Within GGA-PBEsol, Pt2Ni2Si3Ge [#107] is found to have a density of 10.38 g/cm³, a mean distance to the nearest neighbour of 2.381 Å, a lattice constant a of 4.658 Å, a lattice constant c of 9.802 Å, a mean distance from Si to its 10 nearest neighbours of 2.604 Å and a mean distance from Ge to its 10 nearest neighbours of 2.607 Å. Within GGA-PBE, Ge on the Si site (Ge_Si) in sinoite (Si2N2O) (1 of 12 replaced) is found to have a substitution energy of 2.85 eV. Within r²SCAN+D3(BJ)-ATM, the (100) surface of In4GaSb5 [I-4m2] (9.3 Å film) (remark: doubtful: it includes the strain energy of another functional's geometry) is found to have a surface energy of 0.55 J/m². Within r2SCAN meta-GGA, the FeNiB2(0 1 0) surface [#11] (10.6 Å thick) is found to have a work function of 5.29 eV. The (010) surface of SrZn2Si2 [Imm2] (4.4 Å film) was studied in DFT-LDA (remark: doubtful), where its density of states within about 0.2 eV of the Fermi level equals 0.567 states/eV per atom. Within r2SCAN meta-GGA, a neutral P monovacancy (V_P) (site 3 of 5) in InGa3AlP5 [#160] (40-atom supercell, elemental reference states) is found to have a formation energy of 4.31 eV. double perovskite Ba2CaIrO6 was studied in GGA-PBE (remark: not the ground state), where its lattice constant a equals 8.467 Å. When Ba2CaIrO6 (Fm-3m) is measured, a = 8.364 Å (298 K, diffraction). TiMoSi2 [#44] was studied in DFT-LDA, where its density of states within about 0.2 eV of the Fermi level equals 0.418 states/eV per atom and its mean Fermi velocity equals 4.621 10⁵ m/s. Within GGA-PBEsol, the Pt2SSe2Te(0 1 0) surface [#8] (7.6 Å thick) is found to have a surface energy of 1.04 J/m². A freestanding sheet of GeBiSbTe4 [#160] (N = 2 layers) was studied in optB88-vdW (remark: doubtful), where its ionization potential equals 4.96 eV. The (111) surface of Sc3In [Pm-3m] (5.2 Å film) was studied in GGA-PBEsol, where its mean distance to the nearest neighbour equals 3.084 Å, its distance between the film's outermost nuclei equals 2.618 Å and its shortest distance between two atoms equals 3.084 Å. Within GLLB-SC, the β-Ga2O3(1 0 0) surface (17.9 Å thick) is found to have a calculated smallest direct gap of 4.573 eV. Measurements on bulk Ga2O3 (β, C2/m) find a smallest direct gap of 4.9 eV (ARPES). Within PBE+D3(BJ), P on the Se site (P_Se) in ordered GaTe0.5Se0.5 [#160] (-0.5% biaxial strain in the (0001) plane (indexed on the ordered cell), 1 in 7) is found to have a lattice constant a of 3.919 Å, a lattice constant c of 23.83 Å, a mean distance from the doped site to its 3 nearest neighbours of 2.372 Å and a change in volume per atom of -2.247 %. In2AlGaP3As [#8] was studied in PBE+D3(BJ)-ATM, where its volume equals 23.5 Å³ per atom. the ordered Sn0.5Si0.5O2(0 1 0) surface [#65] (9.7 Å thick) was studied in GGA-PBEsol, where its electron affinity equals 5.71 eV. the γ-KNO3(11-20) surface (11.0 Å thick) was studied in PBE0@PBE, where its calculated smallest direct gap equals 5.996 eV. A neutral Fe monovacancy (V_Fe) in MnFe [#221] (32-atom supercell, Fe-rich conditions) was studied in DFT-LDA, where its formation energy equals 2.06 eV. Pb on the Sb site (Pb_Sb) in a sheet of SbNbSe4 (doped with 16.7% lead, biaxially strained in-plane by +3%) was studied in GGA-PBE, where its density of states within about 0.4 eV of the Fermi level equals 0.287 states/eV per atom. Within GGA-PBEsol, a neutral Sb monovacancy (V_Sb) in NiCuSb2 [#164] (cell size N_atoms = 36) is found to have a density of states within about 0.4 eV of the Fermi level of 0.415 states/eV per atom. Within r2SCAN meta-GGA, vanadium on the Mo site in Sr2ZnMoO6 [#87] (1 of 4 replaced) is found to have a calculated widest gap near the Fermi level of 2.115 eV and a calculated gap between filled and empty levels of 0.000 eV. Experiment gives undoped Sr2ZnMoO6 (I4/m) a band gap of 2.7 eV (powder, diffuse reflectance). Within optB86b-vdW, Zr6CN5 [#12] (remark: doubtful: it includes the strain energy of another functional's geometry) is found to have a formation energy of -1.85 eV per atom. A freestanding sheet of Mo3S4SeTe [#8] (1 monolayer) was studied in r²SCAN+D3(BJ), where its calculated smallest direct gap equals 1.643 eV. Within WC, Sb on the Sn site (Sb_Sn) in cubic SnO2 [#205] (1 of 8 replaced) is found to have a calculated widest gap near the Fermi level of 0.438 eV and a calculated gap between filled and empty levels of 0.000 eV. As measured, undoped SnO2 (P42/mnm) has a band gap of 3.47 eV (298 K). A freestanding sheet of WMo2S6 [#8] (1 monolayer) was studied in PBE+D3(BJ), where its electron affinity equals 4.01 eV. Within GGA-PBEsol, the ordered AlP0.5As0.5(0 1 0) surface [#8] (17.9 Å thick) is found to have an electron affinity of 4.53 eV. Within r2SCAN meta-GGA, Ti on the Zr site (Ti_Zr) in Zr2CN [#166] (1 of 14 replaced) is found to have a lattice constant a of 3.272 Å, a lattice constant c of 16.07 Å, a mean distance from the doped site to its 6 nearest neighbours of 2.271 Å and a change in volume per atom of -1.370 %. the CoPtGeSi(0 1 0) surface [#26] (18.1 Å thick) was studied in DFT-LDA (remark: doubtful: it includes the strain energy of another functional's geometry), where its surface energy equals 2.11 J/m². the Cd5S2Se2Te(1 0 0) surface [#119] (8.6 Å thick) was studied in r2SCAN meta-GGA, where its electron affinity equals 4.12 eV. Within PBE+D3(BJ), SnPtS4 [#10] is found to have a volume of 20.1 Å³ per atom. GaAl3As2Sb2 [#6] was studied in SevenNet-0 (machine-learned potential), where its volume equals 26.5 Å³ per atom. Within PBE+D3(BJ), a freestanding sheet of VSnSe4 [#10] (N = 2 layers) is found to have a density of states within about 0.2 eV of the Fermi level of 0.492 states/eV per atom, a spin polarisation near the Fermi level of 55.63 % and a largest spin moment on one atom of 0.995 μB. Within r2SCAN meta-GGA, a neutral Se monovacancy (V_Se) (site 2 of 3) in a sheet of ordered GeS0.25Se0.75 (32-atom supercell, elemental reference states) (remark: doubtful: it includes the strain energy of another functional's geometry) is found to have a formation energy of 1.99 eV.